Simulation summary

With hybrid DFT (HSE06), we obtain for tetragonal Na4IrO4 in I4/m, tetragonal a net magnetic moment of 0.33 μB per atom.
With DFT (r2SCAN), we obtain for trigonal Ag5MnAsO6 in P-31c, trigonal a net magnetic moment of 0.38 μB per atom.
With DFT (r2SCAN), we obtain for triclinic Na4Cr6TlO12 in P-1, triclinic a net magnetic moment of 0.74 μB per atom.
With LAK, we obtain for cubic potassium copper trichloride in Pm-3m, cubic (on the lattice of KCdCl3) a net magnetic moment of 0.20 μB per atom.
With DFT (r2SCAN), we obtain for monoclinic Ti3Se4 in C2/m, monoclinic a net magnetic moment of 0.52 μB per atom.
Calculations on Co3Au3Sn2 in R3m (at 2 GPa) with DFT (LDA) yield a net magnetic moment of 0.42 μB per atom.
With hybrid DFT (HSE06), we obtain for trigonal V2STe2 in P3m1, trigonal (-3.6% biaxial strain in the (0001) plane) a net magnetic moment of 0.00 μB per atom.
With DFT-PBEsol, we obtain for monoclinic ordered CrHf0.5Ti0.5N2 in P2/m, monoclinic (+2.4% shear strain between [100] and [010]) (remark: doubtful) a net magnetic moment of 0.52 μB per atom.
In the lab, FePd (alloy, Fm-3m) shows a saturation moment per atom of 1.685 μB (magnetic induction). With DFT (LDA), we obtain for FePd in P63/mmc a net magnetic moment of 1.56 μB per atom.
With AM05, we obtain for orthorhombic Sb2V2P3Cl3 in Pmm2, orthorhombic (at 1 GPa) a net magnetic moment of 0.37 μB per atom.
With DFT-PBEsol, we obtain for monoclinic Li2NiAlO4 in C2/m, monoclinic (+1.5% biaxial strain in the (001) plane) a net magnetic moment of 0.12 μB per atom.
With DFT (r2SCAN), we obtain for trigonal Na2Fe2C2O7 in P-31c, trigonal a net magnetic moment of 0.61 μB per atom.
In the lab, GdNi2 (Fd-3m) shows a saturation moment per atom of 2.37 μB (C15 Laves (MgCu2 type)). With DFT (r2SCAN), we obtain for GdNi2 in Fd-3m a net magnetic moment of 0.00 μB per atom.
With RPBE, we obtain for a two-dimensional structure of HfVS4 a net magnetic moment of 0.17 μB per atom.
Calculations on tetragonal LiScFe2O4 in P4/mmm, tetragonal with DFT-PBE yield a net magnetic moment of 0.70 μB per atom.
With DFT-PBE, we obtain for rhombohedral Sb2MnFeO6 in R3, rhombohedral (remark: not the ground state) a net magnetic moment of 0.74 μB per atom.
With DFT-PBE, we obtain for orthorhombic CoNi2Cu4 in Imm2, orthorhombic (+0.75% uniaxial strain along [010]) a net magnetic moment of 0.32 μB per atom.
With DFT-PBE, we obtain for tetragonal Pb3SnRu2O9 in P4/mmm, tetragonal a net magnetic moment of 0.25 μB per atom.
Calculations on trigonal PdCo2 in P-3m1, trigonal with DFT (r2SCAN) yield a net magnetic moment of 1.36 μB per atom.
Calculations on Nb4V2BC4 in C2/m with DFT-PBE yield a net magnetic moment of 0.00 μB per atom.
With DFT-PBEsol, we obtain for hexagonal Fe2CoNi in P-6m2, hexagonal (remark: doubtful) a net magnetic moment of 1.57 μB per atom.
With DFT (LDA), we obtain for orthorhombic Fe2PtPd in Cmmm, orthorhombic (at 6 GPa) a net magnetic moment of 1.58 μB per atom.
With WC, we obtain for monoclinic chromium(II,III) fluoride in C2/c, monoclinic a net magnetic moment of 1.00 μB per atom.
Experimentally, unstrained Fe0.5Ni0.5 (alloy, Fm-3m) has a saturation moment per atom of 1.69 μB (experimental value quoted from Swartzendruber et al.). Calculations on tetragonal NiFe in P4/nmm, tetragonal (+2% biaxial strain in the (110) plane) with DFT (r2SCAN) yield a net magnetic moment of 1.71 μB per atom.